Simulation summary

Compound  Space group  System  experiment  Functional  Remark  Result
RuRhCoNi  Pc, #7  superlattice, 2/2 stacking  -  PET-OMat-S (machine-learned potential)  -  bulk modulus 220 GPa
ordered Sn0.5Si0.5O2  F-43m, #216  -  -  SevenNet-l3i5 (machine-learned potential)  -  ν_VRH 0.400; polycrystalline P-wave velocity 7.022 km s⁻¹; transverse acoustic velocity vT in polycrystalline form 2.864 km s⁻¹; Debye temperature from elastic constants 340.6 K
InS  -  sheet, two layers, turned 180°, S over S  -  PBE+D3(BJ)  -  electron affinity 4.64 eV
MgSeO  R3m, #160  -  -  MACE-MPA-0 (machine-learned potential)  -  isotropic shear modulus μ (Hill approximation) 20.07 GPa; aggregate Young's modulus Y (VRH) 56.05 GPa; C11 137.6 GPa; C12 107.6 GPa; C13 44.63 GPa; C33 149.9 GPa
Nb3Au  Pm-3n, #223  -  -  LDA  -  formation energy per atom -0.13 eV per atom
TaNbCS  Imm2, #44  -  -  rVV10  doubtful: the average over energy may be far from the value at the Fermi level itself, and can even change the other way  density of electronic states g(E) within roughly 0.4 eV on either side of the Fermi level 0.178 states/eV per atom
ordered Ge0.5Si0.5O2  P21, #4  -  -  PBEsol  -  average bond length from Si to its 4 closest atoms 1.624 Å
zinc-blende GaP  -  -  shear modulus 56.5 GPa, Young's modulus 142.9 GPa (zincblende, isotropic polycrystal average), C11 141.2 GPa (single crystal, 300 K), C12 62.5 GPa (cubic, single crystal), C44 70.3 GPa (quoted from Yogurtcu et al. 1981), Poisson's ratio 0.305 (298 K)  PBEsol  -  isotropic shear modulus μ (Hill approximation) 50.27 GPa; aggregate Young's modulus Y (VRH) 126.4 GPa; C11 133.7 GPa; C12 63.51 GPa; C44 63.98 GPa; ν_VRH 0.258
TiMoSi2  P-6m2, #187  -  -  LDA  doubtful: it includes the strain energy of another functional's geometry  formation energy per atom -0.43 eV per atom
SnSSe  -  2D sheet, parallel bilayer, Se-on-S stacking  -  PBE0@PBE  -  computed electronic band gap 2.06 eV
MgSiO3  C2/m, #12  -  -  PBE  -  average bond length from Mg to its 6 closest atoms 2.137 Å
Li2HfTa  Pmm2, #25  -  -  PBE  -  density of electronic states g(E) within roughly 0.4 eV on either side of the Fermi level 0.658 states/eV per atom
MnCoPt3Ni3  Pmm2, #25  superlattice, 1/1 stacking  -  PBEsol  -  net magnetization 1.04 Bohr magnetons per atom
MgI2  -  2D sheet, 2L, θ = 0°, I aligned over a deeper I atom  -  PBE+D3(BJ)  -  binding energy per unit area between the two layers 0.209 J m-2
Zn4TeSeS2  P-4m2, #115  superlattice, 1/1 stacking  -  PBE  -  formation energy per atom -0.65 eV per atom
Hf2TiCrN4  P-3m1  2 + 2 superlattice  -  PET-OMat-S (machine-learned potential)  -  formation energy per atom -1.21 eV per atom
ordered In0.5Ga0.5Se  -  2D sheet, parallel bilayer, Se-on-In stacking  -  PBE0@PBE  doubtful  ionisation energy 6.41 eV
MnS2  -  2D sheet  -  PBE+D3(BJ)  not the ground state  computed electronic band gap 0.00 eV
ordered Mg0.5Zn0.5O  P-4m2, #115  -  Mg0.5Zn0.5O (alloy): band gap 4.5 eV (film, metastable solid solution)  LDA (VWN)  -  computed electronic band gap 1.93 eV
LaYSc2O6  P-3m1, #164  superlattice, 1/1 stacking  -  PW91  -  hole eff. mass (directional harmonic avg.) 1.614 mₑ
La4Sb2F4BrCl  Pmm2  2 + 2 superlattice  -  SevenNet-0 (machine-learned potential)  -  volume 23.0 Å3/atom
ordered Si0.5Ge0.5C3  P-4m2, #115  superlattice, 1/1 stacking  -  GFN1-xTB (tight binding)  -  volume 8.4 Å3/atom
MoTe2  -  2D sheet, 2L, parallel orientation, Te eclipsing Te  -  HSE06@PBE  -  electron affinity 3.46 eV
AlInGa2N2As2  Pc, #7  superlattice, 2/2 stacking  -  PBE  -  density of electronic states g(E) within roughly 0.4 eV on either side of the Fermi level 0.139 states/eV per atom
WS2  -  2D sheet, 2L, θ = 180°, S atop W  -  RPBE  -  ionisation energy 5.25 eV
SnBiSbTe4  -  sheet, two layers, turned 180°, Te over Sb  -  rev-vdW-DF2  -  ionisation energy 5.00 eV
ZrSnS4  P3m1, #156  -  -  PBE+D3(BJ)  -  volume 22.3 Å3/atom
ordered Hg0.5Zn0.5S  P63mc, #186  -  -  PBEsol  -  volume 22.2 Å3/atom
Cd3HgSeSTe2  P3m1  2 + 2 superlattice  -  PBE  doubtful: it includes the strain energy of another functional's geometry  formation energy per atom -0.41 eV per atom
SrCaFe2O4  P4/mmm, #123  superlattice, 2/2 stacking  -  PBEsol  -  net magnetization 0.72 Bohr magnetons per atom
InSbSe2Te  -  2D sheet  -  RPBE+D3  -  computed Eg (direct) 1.161 eV
ordered Sc0.5Ga0.5N  P3m1, #156  -  -  PBEsol  -  calculated density 4.633 g/cc; mean distance to the closest neighbouring atom 1.984 Å; lattice constant a 3.359 Å; cell length c 5.235 Å; average bond length from Ga to its 4 closest atoms 1.996 Å